Calculated properties

Ag2CdSiS4 [I-42m] by WC => theoretical energy band gap 0.9 eV; vs measured: Ag2CdSiS4 (Pmn21): band gap = 2.56 eV (powder, diffuse reflectance)